Computed values

According to rVV10, Cd3Sn2MgSe6 [P4mm] has an E_f of -0.32 eV/atom. According to DFT-PBEsol, ordered Hf0.5Zr0.5O2 [Pmmn] (+1% equibiaxial strain in (001)) has a m_e* of 0.86 mₑ. At the DFT (r2SCAN) level, TiCu [P-6m2] shows a unit cell dimension a of 2.693 Å, a unit-cell parameter c of 4.522 Å, a crystal density of 6.515 g/cm³, a mean NN distance of 2.693 Å, a minimum first-shell coordination distance d_min of Ti of 2.693 Å and a first-shell Ti bond distance (max.) of 2.744 Å. In experiments on TiCu (amorphous), the density is 6.25 g/cm³. According to Tersoff (force field), ordered Ge0.375Si0.625 [Cm] (ε_[100] = +0.75%, uniaxial) has an E_strained − E_unstrained of 0.572 meV per atom and a uniaxial stress (+ tensile, − compressive) of 1.169 GPa. At the PBE0@PBE level, Ga3AlN4 [Cm] (Cm order with 33% unlike pairs) shows a calculated E_g (direct) of 3.954 eV. Experiment gives Ga3AlN4 (alloy, P63mc) a band gap of 3.95 eV (film, 106 nm, 300 K, spectroscopic ellipsometry). According to DFT-PBE, YLuO3 [P3m1] has a lowest q = 0 optical phonon frequency ν_opt (minus sign if imaginary) of 116.6 1/cm and an average high-frequency dielectric constant of 4.360. At the DFT-PBE level, Na2Te [Pnma] shows a crystal density of 3.207 g/cm³, a mean NN distance of 3.123 Å, a unit cell dimension a of 7.961 Å, a b of 4.808 Å, a unit-cell parameter c of 9.393 Å and a minimum distance from Na to any other atom of 3.073 Å. In experiments on Na2Te (Fm-3m), the density is 2.9 g/cm³. At the MACE-MPA-0 (machine-learned potential) level, HfCo3P2 [P6/mmm] (remark: without LO-TO splitting) shows a highest phonon wavenumber at q = 0 (without LO–TO splitting) of 364 1/cm.